DFT results

Crystal & Space group & System & Method & Remark & Mean atomic volume [A^3/atom] & experiment \\
\hline
SiGe & P3m1, No. 156 & - & GFN1-xTB (tight binding) & - & 23.1 & - \\
CuSe & F-43m & - & PBE+D4 & - & 20.3 & CuSe (P63/mmc): volume = 19.31 Å³/atom (diffraction) \\
cubic K2SnBr6 & Fm-3m, No. 225 & - & PBE & - & 35.5 & - \\
marcasite-type RuAs2 & Pnnm & - & PBEsol & - & 16.6 & volume = 16.61 Å³/atom (diffraction) \\
La-Ni-Zn compound LaNiZn2 & Cmmm, No. 65 & ε_[010] = +3.6%, uniaxial & MACE-MPA-0 (machine-learned potential) & - & 20.0 & - \\
rock-salt SnSe & - & biaxially strained by +1.2% in the (110) plane & PBE & - & 28.2 & unstrained SnSe (Fm-3m): volume = 27.27 Å³/atom (diffraction) \\
tin oxide SnO2 & P42/nmc, No. 137 & - & PBEsol & doubtful & 11.4 & SnO2 (P42/mnm): volume = 11.92 Å³/atom (diffraction) \\
hafnium tin oxide HfSnO4 & Cmmm, No. 65 & biaxially strained by +1.6% in the (100) plane & LDA & - & 12.3 & - \\
Zr2CrCN2 & P-3m1, No. 164 & - & PET-OMat-S (machine-learned potential) & - & 11.3 & - \\
lanthanum tantalum oxide LaTaO4 & P-4m2, No. 115 & - & PBEsol & - & 12.3 & LaTaO4 (Cmc21): volume = 13.61 Å³/atom (diffraction) \\
Ag-Cu-Co-Sn compound AgCuCoSn & R3m, No. 160 & - & PET-OMat-S (machine-learned potential) & - & 15.7 & - \\
HfNb2CN2 & Imm2, No. 44 & ε_[010] = -1.2%, uniaxial & PBEsol & - & 10.9 & - \\
LiGaAsCl & I212121, No. 24 & under 6 GPa pressure & PET-MAD-S 1.6 (machine-learned potential) & - & 19.6 & - \\
gallium aluminum arsenide Ga2AlAs3 & Cc, No. 9 & - & PBEsol & - & 23.0 & - \\
mercury magnesium zinc sulfide Hg2MgZnS4 & P3m1, No. 156 & P3m1 ordered phase, 30% dissimilar pairs & PET-MAD-S 1.6+D3(BJ) (machine-learned potential) & - & 23.1 & - \\
mercury manganese oxide Hg2Mn3O5 & I4/mmm, No. 139 & - & PBEsol & - & 12.7 & - \\
Hf-Ag compound HfAg & P4/nmm, No. 129 & - & rVV10 & - & 20.0 & - \\
Cd3ZnSe2Te2 & P3m1 & -1.5% uniaxial strain along [0001] & SevenNet-0 (machine-learned potential) & - & 31.2 & - \\
Ti4GeSi7 & C2, No. 5 & ε_[001] = +3%, uniaxial & PET-OMat-S (machine-learned potential) & - & 14.7 & - \\
antiperovskite Ca3PbO & Pm-3m, No. 221 & ε_[110] = +1%, uniaxial & MACE-MPA-0 (machine-learned potential) & - & 23.8 & unstrained Ca3PbO (Pm-3m): volume = 22.77 Å³/atom (diffraction) \\
AlB7P8 & Imm2, No. 44 & under 1.5 GPa pressure & optB88-vdW & - & 16.7 & - \\
KNbSe3 & R3m & - & PBEsol & - & 26.5 & - \\
aluminum antimonide AlSb & - & - & PBEsol & - & 29.2 & volume = 28.86 Å³/atom (diffraction) \\
tantalum tungsten sulfide TaW3S8 & Cm, No. 8 & biaxially strained by -1% in the (100) plane & GFN1-xTB (tight binding) & - & 16.3 & - \\